DFT results

| compound | symmetry | case | theory | remark | result | measured |
|---|---|---|---|---|---|---|
| Fe₁₇O₁₈ | No. 2 | - | r2SCAN+U+rVV10 | - | energy of formation -1.47 eV per atom | - |
| hexagonal MnPtGa | No. 194 | - | DFT-r2SCAN | - | volume 15.1 Å³ per atom | volume 15.08 Å³/atom (diffraction) |
| Zn3BeTe4 | R3m | - | r2SCAN+rVV10 | - | bulk modulus 54 GPa | - |
| GaCl₃ | No. 14 | (1 0 0) face | HSE06, as a correction to r2SCAN+rVV10 | about 0.5 eV more on a face of like energy | ionisation energy by HSE06 8.52 eV; electron affinity by HSE06 3.17 eV | - |
| Nb₈O | No. 69 | (1 1 0) face | DFT-r2SCAN | - | work function 4.44 eV | - |
| Sc₂Co₃Al₉ | No. 15 | (1 0 0) face, no spin | DFT-r2SCAN | - | surface energy 1.96 J/m² | - |
| Li₁₁AgF₁₂ | No. 47 | - | DFT-r2SCAN | - | hole self-trapping energy 1.89 eV; depth of the self-trapped hole's level 4.14 eV | - |
| MgAl₂SnP₄ | No. 7 | - | DFT-r2SCAN | - | shear modulus 38 GPa; Young's modulus 98 GPa | - |
| LiZn8GaSe2S8 | P2/m | - | r2SCAN+rVV10 | - | volume 20.1 Å³ per atom | - |
| AgHgF₃ | No. 161 | - | DFT-r2SCAN | - | density 8.34 g/cm³; energy above competing phases 36 meV/atom; cohesive energy 2.59 eV/atom | - |
| Au₂InGe₃As | No. 51 | - | DFT-r2SCAN | - | net moment 0.00 μB per atom | - |
| Ti₃Ga₂N₂ | No. 139 | (0 0 1) face | RPA, on RPBE's structures | - | adsorption energy of CO in the RPA -0.60 eV | - |
| BiSbTeSe₂ | No. 160 | - | r2SCAN+rVV10 | - | volume 30.0 Å³ per atom | - |
| LaIn₃S₆ | No. 11 | - | DFT-HSE06 | - | net moment 0.00 μB per atom | - |
| CoGe₂ | No. 225 | (1 1 0) face, no spin | DFT-r2SCAN | - | work function 4.78 eV | - |
| HfFeAl | No. 189 | - | DFT-r2SCAN | - | net moment 0.10 μB per atom | - |